DFT results

With mBEEF, we obtain for Mg2O3Pd (Immm) (under +4.5% shear between [100] and [010]) a DOS within ~0.2 eV of E_F of 0.577 states/eV per atom.
With EV93, we obtain for MgPbTe4Zn2 (Amm2) a calculated energy gap of 0.66 eV.
With HSEsol, we obtain for Ni2Co4Al3 (P-3m1) a magnetic moment per atom of 0.77 μB per atom.
With r2SCAN, we obtain for TaNbRu4 (P-3m1) a calculated energy gap of 0.00 eV.
Calculations on GeLiNaO6Te (R3) (-2% (0001) biaxial strain) with HSE06 yield an a of 4.957 Å, a c of 16.15 Å, a D_calc of 4.728 g/cm3, an average nearest-neighbor distance ⟨d_NN⟩ of 1.919 Å, a shortest Li–neighbor distance in the first coordination shell of 1.908 Å and a maximum first-shell Li–neighbour separation r_max of 1.908 Å.
With LDA, we obtain for InPd3 (Pm-3m) (+2.4% (110) biaxial strain) a DOS within ~0.2 eV of E_F of 0.772 states/eV per atom, a mean Fermi velocity ⟨v_F⟩ of 3.663 10⁵ m/s, an E_strain of 13.95 meV atom⁻¹ and an average in-plane stress (σ_xx + σ_yy)/2 (tensile > 0) of 6.154 GPa.
With r2SCAN, we obtain for Ge2HfO8Ti (C2/m) (at the lattice parameters of HfSnGe2O8) a Debye characteristic temperature from elastic data of 649.8 K.
With LDA, we obtain for AgCuGa2O4 (P-6m2) a mean atomic volume of 11.2 Å³/atom.
Calculations on Co4Fe3Ni (P-4m2) with HSE06 yield a magnetic moment per atom of 2.07 μB per atom.
With LDA, we obtain for Pt5SSe4Te5 (P3m1) a DOS within ~0.4 eV of E_F of 0.376 states/eV per atom.
With optB88-vdW, we obtain for NiPdPtSi3 (Pmm2) a DOS within ~0.2 eV of E_F of 0.337 states/eV per atom.
With PET-OMAD-S (machine-learned potential), we obtain for Ag2LiS3SeV (Cm) a G_VRH of 8.04 GPa, a polycrystalline Young's modulus (Hill) of 21.12 GPa, a polycrystalline Poisson's ratio ν (Hill average) of 0.314, a polycrystalline longitudinal sound velocity of 2.860 km s⁻¹, a polycrystalline transverse sound velocity of 1.490 km s⁻¹ and a Debye characteristic temperature from elastic data of 168.2 K.
Calculations on Fe3Ni7PdPt (Pmm2) with r2SCAN yield a magnetic moment per atom of 1.30 μB per atom.
With PBEsol, we obtain for FrAg2CuSe2 (C2/m) a polycrystalline transverse sound velocity of 1.172 km s⁻¹ and a Debye characteristic temperature from elastic data of 122.3 K.
With PBEsol, we obtain for HgMgS2 (P3m1) (remark: doubtful) a static dielectric constant ε_0 of 11.8.
With TASK, we obtain for COSe (R3m) (at 4 GPa) a calculated lowest direct bandgap of 4.535 eV.
Calculations on CsIn3 (I-4m2) (-1.5% uniaxial strain along [001]) with r2SCAN yield an E_strain of 1.439 meV atom⁻¹ and a uniaxial stress σ (positive in tension) of -0.836 GPa.
With r2SCAN, we obtain for β-PbO2 (P42/mnm) (+3% biaxial strain in the (001) plane) an optical reflectivity at a wavelength of 589 nm of 20.95 %, a refractive index at a wavelength of 589 nm of 2.473, an optical constant k at λ = 589 nm of 0.673, a refractive index at a wavelength of 193 nm of 1.662 and an optical constant k at λ = 193 nm of 0.786. In the lab, unstrained PbO2 (tetragonal, P42/mnm) shows a refractive index of 2.229 (293 K).
Calculations on Na2NbO4Tl (I-42m) (-1% (110) biaxial strain) with HSE06 yield an electron band mass of 0.64 m_e.
With HSE06, we obtain for Ir2PtMn (Pmmm) a calculated energy gap of 0.00 eV.
With r2SCAN, we obtain for Ag3Ga2S6Tl (I-4) a calculated lowest direct bandgap of 0.763 eV.
Calculations on Mn2GeCl6 (C2/m) with HISS yield a magnetic moment per atom of 1.11 μB per atom.
Calculations on Te4Ti3 (C2/m) (at 4.5 GPa) with r2SCAN yield a maximum first-shell Ti–neighbour separation r_max of 3.379 Å and a volume change of -6.182 %.
With r2SCAN, we obtain for S (sulphur) (Pm-3m) (at 1.5 GPa) a mean atomic volume of 16.7 Å³/atom. In experiments on S (Fddd) at ambient pressure, the volume is 25.78 Å³/atom (diffraction).
With TASK, we obtain for Ag2Cl4Mn (I-4) an electron band mass of 0.49 m_e.
With PET-OMat-S (machine-learned potential), we obtain for FePdSb (P4/nmm) a compression modulus of 106 GPa.
With PBEsol, we obtain for Cu2ZnSiS2Se2 (Fmm2) (at 8 GPa) a harmonic average of the effective mass of holes over crystal directions of 0.374 m_e.
With HSE12, we obtain for Ca2CoNi3 (C2/m) a DOS within ~0.4 eV of E_F of 0.232 states/eV per atom, a DOS spin polarization near E_F of -1.53 % and a highest spin magnetic moment among all atomic sites of 1.875 Bohr magnetons.
Calculations on CaMn2Bi2 (P-3m1) with WC (remark: not the ground state) yield a DOS within ~0.2 eV of E_F of 0.948 states/eV per atom, a DOS spin polarization near E_F of -56.35 % and a highest spin magnetic moment among all atomic sites of 4.285 Bohr magnetons. In the lab, CaMn2Bi2 (P-3m1) shows an ordered moment of 3.85 μB (for Mn, at 5 K, by neutron diffraction, on a powder).
With GW (G₀W₀@HSE06), we obtain for CdO2Sn (Imma) a calculated lowest direct bandgap of 1.996 eV.
With r2SCAN, we obtain for Ge3Si4C3 (Cm) (+0.5% biaxial strain in the (100) plane) an a of 18.32 Å, a unit-cell parameter b of 3.367 Å, a c of 4.829 Å, a D_calc of 4.230 g/cm3, an average nearest-neighbor distance ⟨d_NN⟩ of 2.016 Å and a shortest C–neighbor distance in the first coordination shell of 1.897 Å.
With LDA, we obtain for Cl6Cs2NaTi (Fm-3m) (at 6 GPa) a magnetic moment per atom of 0.10 μB per atom.